Simulation summary

| formula | symmetry | system | method | calculated band gap [eV] | experiment |
|---|---|---|---|---|---|
| ordered In0.4Sc0.2Al0.4N | R3m | on the lattice of In2GaAl2N5 | PBE+SOC | 1.48 | - |
| HgBaO2 | R-3m | +2.4% uniaxial strain along [1-100], other dimensions held | HSE06@PBE | 3.80 | - |
| Ti5TlSe8 | C2/m | - | GGA-PBE | 0.00 | - |
| 4H-zinc sulphide | P6_3mc | - | LDA | 2.00 | band gap 3.85 eV (4H) |
| La2RuAlO6 | P4/mmm | at 6 GPa | rev-vdW-DF2 | 0.00 | - |
| ordered Sc0.75In0.25N | R-3m | - | PBE0 | 2.42 | - |
| InGaNSb | R3m | +2% biaxial strain in the (0001) plane | r²SCAN+D3(BJ) | 0.00 | - |
| InAl3N4 | P3m1 | -0.5% biaxial strain in the (0001) plane | GGA-PBEsol | 1.34 | - |
| CrVRbO6 | Imma | - | LDA | 0.68 | - |
| ReMoS4 | - | sheet, +4% biaxial strain in its plane | GGA-PBE | 0.00 | - |
| ordered Na0.5Li0.5NbO3 | R3 | - | GLLB-SC | 5.55 | - |
| ordered SnSe1.5Te0.5 | P3m1 | - | r²SCAN+rVV10 | 0.00 | - |
| InGaAlN3 | P3m1 | +3.6% uniaxial strain along [11-20] | PBE+D3(BJ) | 0.72 | - |
| ordered Zr0.5Ti0.5O2 | Cm | - | GGA-PBEsol | 2.94 | Zr0.5Ti0.5O2 (alloy, Pbcn): band gap 3.65 eV (diffuse reflectance at room temperature) |
| HfSi3O8 | P3m1 | - | HSE06@PBE | 6.18 | - |
| beta-NaFeO2-type zinc germanium nitride | - | +2.4% biaxial strain in the (001) plane | HSE06@PBE | 2.72 | unstrained ZnGeN2 (orthorhombic, Pna21): band gap 3.3 eV |